{"formula": "Al4TeSe2S", "sg": "P3", "case": "+2% biaxial strain in the (0001) plane, other dimensions held", "xc": "HSE06@PBE", "calculated band gap Eg [eV]": 1.72}
{"formula": "Pd-Au-In compound PdAuIn8", "sg": "C222, orthorhombic", "xc": "PET-OMat-S (machine-learned potential)", "Hill-averaged shear modulus GH [GPa]": 7.17, "Hill-averaged Young's modulus [GPa]": 20.44}
{"formula": "rock-salt AgF", "xc": "AM05", "remark": "doubtful", "N(E) within ~0.2 eV of EF [states/eV per atom]": 0.192}
{"formula": "cobalt silicide (CoSi)", "sg": "P4/mmm, tetragonal", "xc": "WC", "calculated band gap Eg [eV]": 0.00}
{"formula": "La-Y-Au-Bi compound LaYAu2Bi4", "sg": "P4mm, tetragonal", "case": "uniaxial strain ∥ [100]: -2%", "xc": "DFT-PBEsol", "c-axis length [angstrom]": 9.785, "crystal density [g/cm3]": 11.66, "average nearest-neighbor distance ⟨dNN⟩ [angstrom]": 3.092, "shortest Bi–neighbor distance in the first coordination shell [angstrom]": 2.930, "distance from Bi to its farthest first-shell neighbor [angstrom]": 3.924, "avg. transverse strain εT [%]": 0.754}
{"formula": "rock-salt NTi", "sg": "Fm-3m, cubic", "case": "[110] axis strained by +1.5%, remaining dimensions unchanged", "xc": "WC", "N(E) within ~0.2 eV of EF [states/eV per atom]": 0.413, "average Fermi velocity [10⁵ m/s]": 7.153}
{"formula": "CuAu-ordered Ga2AsSb", "sg": "P-4m2", "xc": "DFT-PBE", "mean atomic volume [Å^3/atom]": 26.9}
{"formula": "Fe-Co-Pt-Ni compound Fe6Co6PtNi", "sg": "P4mm, tetragonal", "case": "(100) biaxial strain, ε = -0.5%", "xc": "DFT-PBE", "mean atomic volume [Å^3/atom]": 11.8}
{"formula": "tetragonal Cu2HgI4", "xc": "DFT-r2SCAN", "mean atomic volume [Å^3/atom]": 33.4, "observed": "volume 32.45 Å³/atom (diffraction)"}
{"formula": "Mg-Lu-Pd-Zn compound MgLu4Pd2Zn", "sg": "R-3m, rhombohedral", "xc": "DFT-PBE", "mean atomic volume [Å^3/atom]": 21.6}
{"formula": "ReMoS4", "sg": "P-6m2", "xc": "PBE+D3(BJ)", "N(E) within ~0.2 eV of EF [states/eV per atom]": 0.564}
{"formula": "iron nickel silicide (FeNiSi2)", "sg": "P2_1, monoclinic", "case": "(001) biaxial strain, ε = -1.5%", "xc": "DFT (LDA)", "strain energy [meV/atom]": 6.565, "mean in-plane stress σ∥ (positive = tensile) [GPa]": -6.821}